When Sb2 Se3 in Pnma (-4.5% [001] uniaxial strain) is calculated with PET-OMat-S+D3(BJ) (machine-learned potential), the volume is 26.0 Å³ per atom. Measurements on unstrained Sb2 Se3 (Pnma) find a volume of 27.09 Å³/atom (diffraction).
We ran PBE+U on CoNiMo2O8 in C2/m and found that its volume is 12.8 Å³ per atom.